We ran DFT-PBE on AlGaNP (P3m1, trigonal) and found that its lowest optical phonon at the zone centre (negative if imaginary) is 75.76 cm⁻¹.

When SnGe (C2/m, monoclinic) (+4.5% equibiaxial strain in (010), other strain components zero) is calculated with GFN1-xTB (tight binding), the lowest optical phonon at the zone centre (negative if imaginary) is 37.76 cm⁻¹.

When BN (Fmm2, orthorhombic) (-3% [010] uniaxial strain) is calculated with r2SCAN+rVV10, the lowest optical phonon at the zone centre (negative if imaginary) is 759.1 cm⁻¹.

We ran PET-OMat-S (machine-learned potential) on Pt4ZrCa (F-43m, cubic) and found that its lowest optical phonon at the zone centre (negative if imaginary) is 13.29 cm⁻¹.

When In4P2AsSb (P-4m2, tetragonal) (at 2 GPa) is calculated with GFN1-xTB (tight binding), the lowest optical phonon at the zone centre (negative if imaginary) is -32.98 cm⁻¹.

When WMoTe4 (P-6m2, hexagonal) is calculated with rVV10, the lowest optical phonon at the zone centre (negative if imaginary) is 22.00 cm⁻¹.

We ran revPBE on HfO2 (Pbca, orthorhombic) and found that its lowest optical phonon at the zone centre (negative if imaginary) is 76.63 cm⁻¹, its mean electronic relative permittivity is 4.850 and its long-wavelength refractive index (mean over directions) is 2.202. As measured, HfO2 (phase not stated) has an electronic permittivity of 4 (from refractive index squared) and a refractive index of 1.95 (infrared).

When a sheet of ZrS2 is calculated with MS2, the lowest optical phonon at the zone centre (negative if imaginary) is 165.0 cm⁻¹.

We ran EAM (force field) on hcp Ag (under biaxial strain of +1.5% in the (0001) plane) and found that its lowest optical phonon at the zone centre (negative if imaginary) is 81.22 cm⁻¹.

We ran DFT (r2SCAN) on MgZnO2 (R-3m) (+3% uniaxial strain along [11-20]) and found that its lowest optical phonon at the zone centre (negative if imaginary) is 103.6 cm⁻¹, its mean electronic relative permittivity is 3.786 and its long-wavelength refractive index (mean over directions) is 1.946.

When Nowotny–Juza ZnLiP (+1% [001] uniaxial strain) is calculated with DFT-PBE, the lowest optical phonon at the zone centre (negative if imaginary) is 218.6 cm⁻¹, the mean electronic relative permittivity is 10.00 and the long-wavelength refractive index (mean over directions) is 3.163.

We ran DFT-PBEsol on Ge2ZrSnO6 (R3m, rhombohedral) (at 9 GPa) and found that its lowest optical phonon at the zone centre (negative if imaginary) is -65.09 cm⁻¹, its mean electronic relative permittivity is 5.137, its long-wavelength refractive index (mean over directions) is 2.266 and its birefringence (extraordinary less ordinary index) is -0.070.

We ran PBEsol+D3(BJ) on Al3PAs2 (Imm2, orthorhombic) and found that its lowest optical phonon at the zone centre (negative if imaginary) is 88.78 cm⁻¹.

We ran DFT-PBE on B4P3N (P-43m, cubic) and found that its lowest optical phonon at the zone centre (negative if imaginary) is 333.2 cm⁻¹ and its birefringence (extraordinary less ordinary index) is 0.000.

We ran DFT-PBEsol on SnSi2O6 (C2, monoclinic) (-3% [100] uniaxial strain) and found that its lowest optical phonon at the zone centre (negative if imaginary) is 113.5 cm⁻¹.

When NbAs (I41md) is calculated with PET-MAD-S 1.6 (machine-learned potential), the lowest optical phonon at the zone centre (negative if imaginary) is 146.7 cm⁻¹.

When zircon-type VLuO4 (I41/amd, tetragonal) ([001] axis strained by +4.5%, remaining dimensions unchanged) is calculated with DFT (r2SCAN), the lowest optical phonon at the zone centre (negative if imaginary) is 83.70 cm⁻¹.

We ran RPBE+D3 on LiF (Fm-3m, cubic) (under biaxial strain of -0.5% in the (001) plane) and found that its lowest optical phonon at the zone centre (negative if imaginary) is 235.5 cm⁻¹, its mean electronic relative permittivity is 1.995, its long-wavelength refractive index (mean over directions) is 1.413 and its birefringence (extraordinary less ordinary index) is 0.004. Experimentally, unstrained LiF (Fm-3m) has an electronic permittivity of 1.9 (table mostly at 300 K) and a refractive index of 1.39 (at 580 nm).

When PdAg2GeO4 (I-4m2, tetragonal) is calculated with SevenNet-l3i5 (machine-learned potential), the lowest optical phonon at the zone centre (negative if imaginary) is -315.1 cm⁻¹.

We ran DFT-PBEsol on NaLi2F3 (Immm) (at 6 GPa) and found that its lowest optical phonon at the zone centre (negative if imaginary) is 87.20 cm⁻¹ and its mean electronic relative permittivity is 2.031.

When MgScGe (P63/mmc, hexagonal) is calculated with PET-OMAD-S (machine-learned potential), the lowest optical phonon at the zone centre (negative if imaginary) is 81.39 cm⁻¹.

We ran PET-OMat-S (machine-learned potential) on Zn4Ni3Pt (R3, rhombohedral) and found that its lowest optical phonon at the zone centre (negative if imaginary) is 51.03 cm⁻¹.

We ran CHGNet 0.3.0 (machine-learned potential) on calcite-type AlBO3 and found that its lowest optical phonon at the zone centre (negative if imaginary) is 251.7 cm⁻¹.

We ran DFT-PBE on wurtzite InAs (P63mc, hexagonal) and found that its lowest optical phonon at the zone centre (negative if imaginary) is 39.30 cm⁻¹.

We ran DFT-PBE on WGeSi (I4mm, tetragonal) and found that its lowest optical phonon at the zone centre (negative if imaginary) is 177.3 cm⁻¹.

When Ga4CdMgO8 (F-43m, cubic) is calculated with GFN1-xTB (tight binding), the lowest optical phonon at the zone centre (negative if imaginary) is 66.80 cm⁻¹.

We ran DFT (r2SCAN) on Cr3Si-type V3As (under biaxial strain of +1% in the (110) plane) and found that its lowest optical phonon at the zone centre (negative if imaginary) is 149.0 cm⁻¹.

We ran PET-OMat-S (machine-learned potential) on Al3SbAs2 (P3m1, trigonal) (shear strain of +6.75% between the [11-20] and [1-100] directions) and found that its lowest optical phonon at the zone centre (negative if imaginary) is 49.89 cm⁻¹.

We ran Tersoff (force field) on GeSi3 (P-6m2, hexagonal) (under biaxial strain of +1.5% in the (11-20) plane) and found that its lowest optical phonon at the zone centre (negative if imaginary) is 86.95 cm⁻¹.

We ran MACE-MPA-0 (machine-learned potential) on AlGaTa2 (Cmmm, orthorhombic) and found that its lowest optical phonon at the zone centre (negative if imaginary) is 47.77 cm⁻¹.

When CsVO2 (P4/mmm) is calculated with MACE-MPA-0 (machine-learned potential) (remark: not the ground state), the lowest optical phonon at the zone centre (negative if imaginary) is -316.1 cm⁻¹.

We ran DFT-PBE on rock-salt AgCl (Fm-3m) (+0.8% uniaxial strain along [001]) and found that its lowest optical phonon at the zone centre (negative if imaginary) is 82.34 cm⁻¹, its mean electronic relative permittivity is 4.941, its long-wavelength refractive index (mean over directions) is 2.223 and its birefringence (extraordinary less ordinary index) is -0.018. In the lab, unstrained AgCl (Fm-3m) shows an electronic permittivity of 3.97 and a refractive index of 2.071 (at 589.3 nm).